DFT (LDA) run on MgSc2Si2 in P4/mbm, #127 finished: volume = 17.6 A^3/atom
DFT-r2SCAN run on V3Fe in Pm-3n, -1.5% biaxial strain in the (001) plane finished: volume = 12.0 A^3/atom
optB86b-vdW run on Nb3CN2 in Amm2 finished: volume = 11.9 A^3/atom
DFT-PBEsol run on Au3Mo in R-3m, #166 finished: volume = 16.5 A^3/atom
r2SCAN+D3(BJ)-ATM run on LaAlGa2O6 in R-3 finished: volume = 12.3 A^3/atom
DFT-HSE06 run on Rh3NiRu4P4 in P-43m, #215 finished: volume = 13.4 A^3/atom
PET-OMAD-S (machine-learned potential) run on cubic Li2S finished: volume = 15.0 A^3/atom [measured: volume = 15.62 Å³/atom (diffraction)]
WC run on Cd2PCl2 in C2/m, #12 finished: volume = 23.8 A^3/atom [measured: Cd2PCl2 (P21/c): volume = 23.90 Å³/atom (diffraction)]
DFT-r2SCAN run on PbSrCs2Cl6 in Fm-3m, #225 finished: volume = 36.6 A^3/atom
optB88-vdW run on Sc2PC in R-3m finished: volume = 15.5 A^3/atom
HSE06+D3(BJ) run on SnMoS4 in Amm2 finished: volume = 19.7 A^3/atom
DFT-PBEsol run on AuGa in Pnma finished: volume = 17.4 A^3/atom [measured: volume = 17.14 Å³/atom (diffraction)]
PET-OMat-S (machine-learned potential) run on zinc-blende GaSb, ε_biax = -1% in the (001) plane finished: volume = 29.6 A^3/atom
DFT-HSE06 run on Nb3Ru in Fm-3m, at 10 GPa finished: volume = 15.7 A^3/atom
DFT-PBEsol run on AlBN2 in P-4m2, #115 finished: volume = 8.1 A^3/atom
DFT-r2SCAN run on ordered Cs0.25Rb0.75HSe in P1, #1, -1% [100] uniaxial strain finished: volume = 30.5 A^3/atom
DFT (LDA) run on 9R-RuBaO3 in R-3m, #166, +1.6% [0001] uniaxial strain finished: volume = 13.1 A^3/atom [measured: unstrained RuBaO3 (R-3m): volume = 13.78 Å³/atom (diffraction)]
r2SCAN+D3(BJ) run on PtSnZrS6 in P3m1, #156 finished: volume = 21.4 A^3/atom
DFT-r2SCAN run on In2PSb in R3m finished: volume = 30.3 A^3/atom
DFT-HSE06 run on InGaAl2P3Sb in Cm finished: volume = 23.6 A^3/atom
DFT-r2SCAN run on Ga2AsBi in I-42d, #122 finished: volume = 27.0 A^3/atom
rVV10 run on Ti3S2Te4 in P3m1, #156 finished: volume = 25.4 A^3/atom
WC run on SnAu4Ag in F-43m, #216 finished: volume = 19.6 A^3/atom
PET-OMat-S (machine-learned potential) run on Al2Ga4N4SbP in Cm, #8, ε_biax = +1.5% in the (100) plane finished: volume = 15.3 A^3/atom
DFT-HSE06 run on Cu2YGeSi in I4mm, #107 finished: volume = 16.3 A^3/atom
SG4 run on ordered Zn0.25Cd0.75S0.75Se0.25 in P3m1, #156, pressure: 1 GPa finished: volume = 23.8 A^3/atom
SOGGA run on MoZr in P4/nmm, #129 finished: volume = 18.2 A^3/atom
DFT-PBEsol run on TaTi3C2Si2 in Pmm2 finished: volume = 13.5 A^3/atom
BEEF-vdW run on NaCl-type SnSe finished: volume = 28.7 A^3/atom [measured: volume = 27.27 Å³/atom (diffraction)]
DFT-r2SCAN run on GeSi2 in Imma, #74, pressure: 6 GPa finished: volume = 19.7 A^3/atom
PET-MAD-S 1.6+D3(BJ) (machine-learned potential) run on AsSeCl in P3m1, #156, ε_biax = +3% in the (0001) plane finished: volume = 24.6 A^3/atom
DFT-PBEsol run on B27 TiSi, ε_biax = -0.5% in the (001) plane finished: volume = 14.4 A^3/atom